LDA run on ordered GaP₀.₇₅As₀.₂₅ (space group Pmm2, No. 25) finished: mean electron effective mass = 0.34 m_e
r²SCAN run on ordered Mg₀.₅Zn₀.₅O (space group R3m, No. 160), +2.4% biaxial strain in the (0001) plane, other dimensions held finished: mean electron effective mass = 0.27 m_e
PBEsol run on wurtzite GaN, +3% biaxial strain in the (0001) plane, other dimensions held finished: mean electron effective mass = 0.12 m_e; vs experiment: unstrained GaN (wurtzite, P63mc): electron mass 0.2 m_e
PBE run on ScSi2TaO8 (space group I-4m2) finished: mean electron effective mass = 1.74 m_e